1. NiLiO$_2$ (P2$_1$/c, no. 14): HSE enthalpy of formation -1.53 eV atom⁻¹; vs experimental value: NiLiO2 (R-3m): formation enthalpy = -593.2 kJ/mol (powder, 298 K, high-temperature oxide melt drop solution calorimetry)
2. Cd6SeTe5 (R3): r²SCAN+D3(BJ) (remark: doubtful: it includes the strain energy of another functional's geometry) enthalpy of formation -0.55 eV atom⁻¹